Computed values

Q: What does HLE16 give for C14H16Cu2N8S4 (space group P-1) (at a pressure of 2 GPa)?
A: The theoretical VBM–CBM gap is 0.5 eV.

Task: estimate the GGA-PBEsol result for Sr2YFeO6 (space group Fm-3m).
Answer: theoretical VBM–CBM gap 0.2 eV

Q: What does GGA-PBEsol give for MoCrPt6 (space group P4/mmm) (under biaxial strain of +2% in the (100) plane)?
A: The theoretical VBM–CBM gap is 0.0 eV.

In experiments on NaInS2 (R-3m), the band gap is 2.3 eV.
Q: What does HSE06@PBE give for NaInS2 (space group R-3m)?
A: The theoretical VBM–CBM gap is 2.8 eV.

Task: estimate the rVV10 result for OsS2Cl12 (space group C2/m) (constrained to the OsS2Br12 lattice) (remark: doubtful: the gap is so narrow that the bands may be crossed or inverted).
Answer: theoretical VBM–CBM gap 0.1 eV

In the lab, NiWO4 (P2/c) shows an optical gap of 3.0 eV (from a Tauc plot that assumes an indirect gap, at room temperature, by optical absorption, on a platelet of compacted powder).
Q: What does HSE give for monoclinic nickel(II) tungstate (remark: not the ground state)?
A: The theoretical VBM–CBM gap is 3.4 eV.

Task: estimate the HSE result for Sc4SnPTe2 (space group P2/m).
Answer: theoretical VBM–CBM gap 0.0 eV

Task: estimate the rev-vdW-DF2+SOC result for Y2GeBr2 (space group P-3m1) (on the lattice of La2GeBr2).
Answer: theoretical VBM–CBM gap 0.5 eV

Experiment gives RuSi0.5Ge0.5 (alloy, P213) a band gap of 0.2 eV (electrical transport).
Q: What does HSE give for Ru2SiGe (space group P21)?
A: The theoretical VBM–CBM gap is 0.7 eV.

Q: What does HSE give for CuAgC4N6 (space group Amm2)?
A: The theoretical VBM–CBM gap is 3.5 eV.

Q: What does GGA-PBEsol give for L12 Ni3Au?
A: The theoretical VBM–CBM gap is 0.0 eV.

Q: What does LDA give for rhenium ditelluride (space group P-6m2) (constrained to the WTe2 lattice)?
A: The theoretical VBM–CBM gap is 0.0 eV.